{"formula": "rhombohedral AgNbN₂", "sg": "R3̄m", "case": "(011̄2)-oriented surface", "xc": "r²SCAN", "surface energy per unit area [J m-2]": 0.7}
{"formula": "Co2Ni4Si3", "sg": "Pnma", "xc": "r2SCAN, at 300 K with vibrations", "r2SCAN volume at 300 K including vibrational effects [Å³/atom]": 10.75}
{"formula": "orthorhombic BaYCuO₃", "sg": "Pnma", "xc": "r²SCAN", "volume [Å³/atom]": 17}
{"formula": "monoclinic CaSO₄", "sg": "Cm", "lab value": "CaSO4 (Cmcm): volume 12.73 Å³/atom (diffraction)", "xc": "r²SCAN", "volume [Å³/atom]": 19}
{"formula": "orthorhombic FeCo₂Sn₃", "sg": "Cmmm", "case": "double counting: fixed, bands: pbesol, kelvin: 600", "xc": "PBEsol+DMFT at 600 K with a fixed double counting", "relative DMFT spectral weight of the magnetic ions at the poorer gap edge (taken as 0 for no gap or a gap set by a wide band) [%]": 0.00}
{"formula": "triclinic Cu₃ZrO₄", "sg": "P1̄", "xc": "r²SCAN", "volume [Å³/atom]": 11}
{"formula": "orthorhombic Ni₄Bi₂S", "sg": "Cmcm", "xc": "r2SCAN+rVV10", "E_form [eV atom⁻¹]": -0.1}
{"formula": "V2ZnSn2", "sg": "Pm", "xc": "r²SCAN", "volume [Å³/atom]": 20}
{"formula": "monoclinic PAt₃O₄", "sg": "P2₁/m", "xc": "r2SCAN+rVV10", "volume [Å³/atom]": 25}
{"formula": "trigonal MnIr₂Ga₂", "sg": "P3̄m1", "xc": "r²SCAN", "shear modulus G [GPa]": 58, "tensile modulus [GPa]": 157}
{"formula": "tetragonal Al₂SiTe", "sg": "I4̄2d", "case": "(110)-oriented surface", "xc": "r2SCAN+rVV10", "E_vac − E_VBM [eV]": 5.2}
{"formula": "Be19N12S", "sg": "P63/mmc", "xc": "HSE06", "calculated minimum vertical gap between the valence and conduction bands [eV]": 4.66}
{"formula": "rock-salt ZrN", "sg": "Fm-3m", "lab value": "formation enthalpy -87 kcal/mol (298 K)", "xc": "r²SCAN", "E_form [eV atom⁻¹]": -1.9}
{"formula": "BaMnO2", "sg": "I-42d", "xc": "r2SCAN+U", "density [g/cm3]": 5.54}
{"formula": "rhombohedral Mg₄HfN₄", "sg": "R3̄m", "xc": "r²SCAN", "E_form [eV atom⁻¹]": -1.1}
{"formula": "tetragonal Rb₅ZnGeBr₃", "sg": "P4̄m2", "xc": "r²SCAN", "total magnetic moment per atom [Bohr magnetons per atom]": 0.0}